compound; symmetry; case; method; remark; result; measured
La2NiGa8; Cmmm, No. 65; -; mBEEF; -; mean density of states in a window of roughly ±0.4 eV centred on EF 0.401 states/eV per atom; -
BeZnTe2(010) slab; Pna21, No. 33; 4.1 Å slab; HSE12; doubtful: it includes the strain energy of another functional's geometry; surface energy γ 0.25 J/m^2; -
Co3Pt4Ni; I4/mmm, No. 139; -; MACE-MPA-0 (machine-learned potential); -; volume 13.5 Å³ per atom; -
rutile-like CoC4N6; -; sulfur-for-nitrogen substitution (next to 1 C), substitution level 1/24; HSE; -; "calculated maximum bandgap in the neighbourhood of the Fermi energy 2.372 eV; calculated E_LUMO − E_HOMO 2.372 eV; net μ_spin per cell 5 μB; largest local spin magnetic moment μ_spin 1.578 μB"; -
V2CdBr6; C2/m, No. 12; -; HSE06+D3(BJ); -; net magnetization 0.67 Bohr magnetons per atom; -
LaPdP; P63/mmc, No. 194; zinc-for-palladium substitution, substitution level 1/8; GGA-PBEsol; -; ΔE_sub 1.43 eV; -
TiV6Mo5; Cmmm; (010) surface, 6.5 Å film; vdW-DF3-opt2; -; mean density of states in a window of roughly ±0.2 eV centred on EF 1.338 states/eV per atom; -
ordered FeGa0.25Al0.75; Pmmm, No. 47; ruthenium-for-iron substitution (next to 8 Al), substitution level 1/16; GGA-PBEsol; -; "mean density of states in a window of roughly ±0.4 eV centred on EF 1.057 states/eV per atom; spin polarization near the Fermi level -57.80 %; net μ_spin per cell 10.98 μB; largest local spin magnetic moment μ_spin 1.096 μB"; -
SrCa2Zn2Si2; R-3m; (11-20) surface, 8.3 Å film; HSE12s; -; work function Φ 3.09 eV; -
BaSr2TeS2; Cc, No. 9; -; GGA-PBEsol; -; static dielectric constant ε0 15.6; -
cubic antiperovskite Ca3GeO; Pm-3m; S substituting for O, 1 in 8; M06-2X; -; "calculated maximum bandgap in the neighbourhood of the Fermi energy 2.487 eV; calculated E_LUMO − E_HOMO 2.487 eV"; Ca3GeO (Imma): optical gap = 0.8 eV (from a Tauc plot for a direct gap, at room temperature, by diffuse reflectance, on a pressed powder)
ordered Hf0.8Zr0.2S2; P-3m1, No. 164; neutral vacancy on the sulfur sublattice (site 2 of 5), 60-atom supercell; HSE06+D3(BJ); doubtful: the moment doesn't fit the electron count, so bands are partly filled on this k-mesh; "calculated maximum bandgap in the neighbourhood of the Fermi energy 0.671 eV; calculated E_LUMO − E_HOMO 0.000 eV; net μ_spin per cell 1.498 μB; largest local spin magnetic moment μ_spin 0.135 μB"; -
ordered MoSe0.5Te1.5; Pm, No. 6; -; rVV10; -; formation energy -0.26 eV/atom; -
TaPd2; -; (001) thin film, thickness ≈ 12 Å, Ag substituted for the outermost Pd; r²SCAN; -; mean density of states in a window of roughly ±0.2 eV centred on EF 0.996 states/eV per atom; -
Zr5Fe4Co(110) slab; P4/mmm, No. 123; 8.8 Å slab; HSE; doubtful; spin polarization near the Fermi level 2.60 %; -
SnPb2O4; P1, No. 1; -; r2SCAN+rVV10; -; electron effective mass m* 0.80 m_e; -
Ta2CN(110) slab; Cmc21, No. 36; 4.1 Å slab; HSE; -; calculated electronic band gap 0.00 eV; -
URhGa; P-62m; -; r²SCAN; -; "mean density of states in a window of roughly ±0.4 eV centred on EF 1.049 states/eV per atom; spin polarization near the Fermi level 44.48 %; largest local spin magnetic moment μ_spin 1.921 μB"; -
Sc5CuSe8; F-43m, No. 216; -; PET-MAD-S 1.6 (machine-learned potential); -; "Voigt-Reuss-Hill Poisson ratio ν_VRH 0.345; polycrystalline P-wave velocity 4.543 km s⁻¹; shear sound speed (polycrystalline) 2.211 km s⁻¹; ΘD (elastic) 254.9 K"; -
Ti4Mo5; Fmmm, No. 69; -; SCAN+rVV10; doubtful: it includes the strain energy of another functional's geometry; formation energy -0.10 eV/atom; -
Ba2AgAuSb2; P-6m2; Sn substituting for Sb (next to 3 Ag), 1 in 8; rVV10; doubtful: it includes the strain energy of another functional's geometry; ΔE_sub 0.93 eV; -
Pb3CdS2Te2; Pm, No. 6; -; PET-OMAD-S (machine-learned potential); -; "Hill shear modulus 21.95 GPa; E_VRH 56.88 GPa; Voigt-Reuss-Hill Poisson ratio ν_VRH 0.296"; -
ScBN2; P3m1, No. 156; -; HSE; -; "a-axis length 3.080 angstrom; unit cell dimension c 4.939 angstrom; density ρ 3.429 g cm⁻³; average distance from each atom to its closest neighbor 1.688 angstrom; shortest interatomic distance 1.465 angstrom"; -
ordered Rb0.8K0.2H; R-3m, No. 166; calcium-for-rubidium substitution (site 2 of 2), substitution level 1/12; r²SCAN; -; ΔE_sub 0.31 eV; -